| Crystal | Symmetry | Case | Theory | Remark | Calculated band gap [eV] | measured |
|---|---|---|---|---|---|---|
| InAl4N2P3 | R3m | +2% biaxial strain in the (0001) plane | evGW0@r²SCAN | - | 1.05 | - |
| Au4TeSeS6 | #1 | - | WC | - | 0.90 | - |
| PbFBr | - | sheet, on the lattice of PbFI | GW (G0W0 from r²SCAN) | - | 5.06 | - |
| NdScAs | I4/mmm | - | r²SCAN | doubtful: the cell isn't fully relaxed | 0.00 | - |
| calcium magnesium oxide (Ca2MgO3) | #164 | - | GW (G0W0 from r²SCAN) | - | 6.70 | - |
| magnesium zinc vanadium oxide (Mg3ZnV2O8) | #166 | +2.4% strain applied along the [0001] axis | HSE06 | - | 0.00 | - |
| MgCd6S7 | R3m | - | HSE06 | - | 2.35 | - |
| Ag2CoI4 | P-42m | spins up-up-down | LDA | - | 0.24 | - |
| intermetallic Ti4RuAu | #123 | - | HSE06 | - | 0.00 | - |
| Nb2ZrTaW4Si4 | #38 | - | PBEsol | - | 0.00 | - |
| YTi2S4I | P4/mmm | -1% biaxial strain in the (001) plane | PBEsol | - | 0.00 | - |
| PtSn | Pm-3m | - | HSE06 | - | 0.00 | PtSn (B8_1, P63/mmc): band gap = 0 eV (a metal, no gap) |
| intermetallic MgSc3Cu2 | #123 | - | PBEsol | - | 0.00 | - |
| titanium cobalt nickel silicide (Ti2Co3NiSi4) | #21 | - | WC | - | 0.00 | - |
| CdZn3O4 | R-3m | +1% biaxial strain in the (0001) plane | HSE06 | - | 1.85 | CdZn3O4 (alloy, P63mc): band gap = 2.46 eV (film, near-band-edge luminescence) |
| Zr2VS2Se4 | P3m1 | - | HSE03 | - | 0.00 | - |
| SrTiF6 | R-3m | - | HSE06 | - | 6.51 | - |
| intermetallic Pt5Cu | #189 | [0001]–[1-100] shear strain: +5.4% | HSEsol | - | 0.00 | - |
| intermetallic Pt2PdNi4 | #12 | FM spin arrangement | WC | - | 0.00 | - |
| LiSb3O4F2 | Amm2 | - | r²SCAN | - | 3.00 | - |
| R-phase NiTi | #147 | -0.5% strain applied along the [0001] axis | r²SCAN | - | 0.00 | unstrained NiTi (phase not stated): band gap = 0 eV (metallic, no gap) |
| Hg2Mn2STe3 | #47 | - | HSE06 | - | 0.00 | - |
| cobalt arsenide (Co2As) | #139 | - | r²SCAN | - | 0.00 | - |
| niobium vanadium oxide (NbVO5) | #129 | -1% strain applied along the [001] axis | evGW@r²SCAN | - | 4.01 | - |